Calculated properties

PBEsol gives ramsdellite-type titanium(IV) oxide ((100) biaxial strain, ε∥ = +2%, ε⊥ = 0) a computed smallest direct gap of 2.590 eV. Experiment gives unstrained TiO2 (anatase, I41/amd) a smallest direct gap of 3.98 eV (experiment quoted from earlier work).
MEAM (force field) gives delta-Pd2Al3 (P-3m1) (-1% uniaxial strain along [1-100]) a volume of 15 Å³ per atom.
rVV10 predicts that CrTlO2Cl2 (Pmm2, no. 25) (magnetic moments reversed on every other (010) plane) has a largest spin moment on one atom of 2.456 μB and an energy relative to the ferromagnetic start of 14.22 meV per Cr atom.
rVV10 predicts that WTiV2S8 (Pmm2, no. 25) has a volume of 18 Å³ per atom.